DFT results

Fe₄Ni₂Pt (P2/m) | r2SCAN meta-GGA | atomic volume: 12 Å^3/atom
Ga₂Ge₃Bi₅ (Pm) | r2SCAN+rVV10 | atomic volume: 30 Å^3/atom
CuMgV₂O₆ (Pna2₁) | r2SCAN+U | atomic volume: 10 Å^3/atom
BaSrY₂S₅ (P2₁/m) | r2SCAN meta-GGA | atomic volume: 26 Å^3/atom
BaV₃NS₄ (Pmmn), spin-paired calculation | r2SCAN meta-GGA | atomic volume: 18 Å^3/atom
Cs₃RbAu₄ (Im-3m) | r2SCAN meta-GGA | atomic volume: 38 Å^3/atom
YTiF₇ (Pmmn) | r2SCAN+rVV10 | atomic volume: 12 Å^3/atom
InAl3O6 (C2/c) | r2SCAN meta-GGA | atomic volume: 10 Å^3/atom
Sc3AlN4 (Pmn21) | r2SCAN meta-GGA | atomic volume: 11 Å^3/atom
KLiMg2Si4O10F2 (C2/m) | r2SCAN+rVV10 | atomic volume: 12 Å^3/atom
YPdAs (Pnma) | r2SCAN meta-GGA | atomic volume: 19 Å^3/atom
Mn₂Pt₂Al (I4/mmm) | r2SCAN meta-GGA | atomic volume: 15 Å^3/atom
BiSc₂AlTe₅ (Pm) | r2SCAN+rVV10 | atomic volume: 33 Å^3/atom
Mn₇F₁₂ (R-3) | HSE06 hybrid DFT | atomic volume: 15 Å^3/atom
Re3B (R-3c) | r2SCAN meta-GGA | atomic volume: 13 Å^3/atom [experiment: Re3B (Cmcm): volume 12.21 Å³/atom (diffraction)]
CrWF7 (P-1) | r2SCAN+U+rVV10 | atomic volume: 13 Å^3/atom